Compound  Space group  lab value  Method  Atomic volume [A^3/atom]
In(SH)Se  Cmc21  -  r²SCAN+rVV10  21.1
ScCd2Sn  P4/mmm  -  r²SCAN  21.7
Tl4SbBr7  C2/m  -  r²SCAN+rVV10  35.2
K3ReCl2F6  C2/m  -  r²SCAN  19.9
PtSbSe  P3m1  -  r²SCAN  22.1
Ni13In9  C2/m  -  r²SCAN  14.5
α-Tm2Si2O7  -  volume = 11.70 Å³/atom (diffraction)  r²SCAN  11.5
Ba4GaSb  Pnma  -  r²SCAN  42.4
Mg3PtGa3  C2/m  -  r²SCAN  18.1
CeIrGe  Pnma  volume = 19.52 Å³/atom (diffraction)  r²SCAN  19.7
Na6NpO6  R-3  -  r²SCAN+U  13.8
Ag7Se3F  Cm  -  r²SCAN  19.5
Pb2As2O7  C2/m  -  r²SCAN  16.5
SrLa2Se4  Pnma  -  r²SCAN+rVV10  29.7
C12H9BBr6MoN4O2  P-1  -  r²SCAN+rVV10  14.6
Ba3AmTa2O9  P-3m1  -  r²SCAN  15.4